Computed values

Formula & Symmetry & Case & Method & Remark & Calculated min. direct gap [eV] & experiment \\
\hline
rutile TiO2 & P42/mnm & +1.5% biaxial strain in the (001) plane, other dimensions held & PBE & - & 1.902 & unstrained TiO2 (rutile, P42/mnm): smallest direct gap 3.2 eV \\
zinc silicon nitride (ZnSiN2) & P3m1, no. 156 & +3.6% equibiaxial strain in (0001), other strain components zero & PBE0@PBE & - & 2.499 & - \\
BN & Fmm2 & +1.2% uniaxial strain along [100] & HSE06 & - & 5.882 & BN (hexagonal layered, P63/mmc): smallest direct gap 6.36 eV (film, 300 K, photocurrent excitation spectroscopy) \\
CsAgO & I4/mmm & - & PBEsol & - & 1.418 & - \\
HfWO5 & Pm, no. 6 & under biaxial strain of +0.75% in the (100) plane & PBEsol & - & 0.539 & - \\
carbon (C) & Ia-3, no. 206 & - & PBE0 & - & 4.519 & C (diamond, Fd-3m): smallest direct gap 7.02 eV (single crystal, 295 K, type IIb, optical) \\
germanium monoselenide (GeSe) & - & two-dimensional structure & PBE & - & 2.483 & - \\
Na5H7Se4O18 & P-1, no. 2 & under biaxial strain of +1.2% in the (010) plane & HSE06@PBE & - & 5.656 & - \\
TiSiC2 & P3m1, no. 156 & +2% equibiaxial strain in (0001), other strain components zero & GW (G₀W₀@PBEsol) & - & 1.822 & - \\
phosphorus pentachloride (PCl5) & P21/c, no. 14 & - & HSE06 & - & 3.891 & - \\
cubic perovskite lead metastannate & Pm-3m, no. 221 & at p = 4 GPa & SCAN & - & 3.375 & PbSnO3 (Fd-3m) at ambient pressure: band gap 2.8 eV (powder, UV-vis diffuse reflectance) \\
beta-germanium(IV) nitride & P63/m, no. 176 & - & HSE06 & - & 3.237 & - \\
Zn2SeTe & P3m1, no. 156 & - & PBEsol0 & - & 2.122 & ZnSe0.5Te0.5 (alloy, F-43m): band gap 2.12 eV \\
SnGeSi2O8 & Pm & -2% biaxial strain in the (001) plane & PBE & - & 2.459 & - \\
BiSb3Se3Te3 & R3m, no. 160 & at p = 1.5 GPa & LAK & doubtful: the gap is so narrow that the bands may be crossed or inverted & 0.100 & - \\
Mg2AsCl & P3m1, no. 156 & under biaxial strain of +2.4% in the (0001) plane & GW (G₀W₀@LDA) & - & 2.090 & - \\